Simulation summary

Calculations on ferroelectric LiNbO3 (R3c) with DFT (PBE) (remark: doubtful) yield a conduction-band effective mass of 1.14 mₑ.

Calculations on layered LiCoO2 (R-3m) (+1.5% biaxial strain in the (0001) plane, other dimensions held) with RPBE yield a softest optical mode frequency at q = 0 (negative if unstable) of 219.2 1/cm.

Calculations on MgS2SeZn2 (I-4m2, tetragonal) with DFT (PBEsol) yield an atomic volume of 21.4 Å^3/atom.

Calculations on Al4Sr (I4/mmm, tetragonal) with MACE-MPA-0 (machine-learned potential) (remark: without LO-TO splitting) yield a highest Γ-point phonon frequency of 331 1/cm.

With DFT (PBEsol), we obtain for AuAgIn (F-43m) an atomic volume of 21.5 Å^3/atom.

Calculations on Br3FRb4 (Pm-3m, cubic) with DFT (PBEsol) yield a conduction-band effective mass of 0.40 mₑ.

Calculations on B11 TiAg (P4/nmm) with vdW-DF-C09 yield a DOS near EF (about ±0.2 eV) of 0.469 states/eV per atom.

Calculations on wurtzite GeSi (P6_3mc, hexagonal) ((0001) biaxial strain, ε∥ = -2.4%, ε⊥ = 0) with GLLB-SC yield a conduction-band effective mass of 0.27 mₑ.

Calculations on Zr2Ag (I4/mmm) with AM05 yield a DOS near EF (about ±0.2 eV) of 0.619 states/eV per atom and an average vF of 4.165 10⁵ m/s.

Measurements on BInSc3 (Pm-3m) find a = 4.56 Å (diffraction). With DFT (PBEsol), we obtain for antiperovskite BInSc3 (Pm-3m, cubic) a density of 4.342 g/cm^3, a mean nearest-neighbour distance of 2.510 angstrom, a unit-cell edge length a of 4.636 angstrom and an average nearest-neighbor distance at the 6-coordinate B site of 2.318 angstrom.

Experimentally, NbAs (tetragonal, I41md) has a bulk modulus of 179.6 GPa (powder, 300 K, high-pressure XRD). Calculations on NbAs (P-6m2) with DFT-LDA yield a B0 of 183 GPa.

Calculations on ZrNb2B6 (R-3m) with DFT (PBEsol) yield a density of 6.713 g/cm^3, a mean nearest-neighbour distance of 2.010 angstrom, a unit-cell edge length a of 5.395 angstrom, a length of lattice vector c of 10.06 angstrom, an average nearest-neighbor distance around Zr (CN = 12) of 2.463 angstrom and an average nearest-neighbor distance around Nb (CN = 12) of 2.458 angstrom.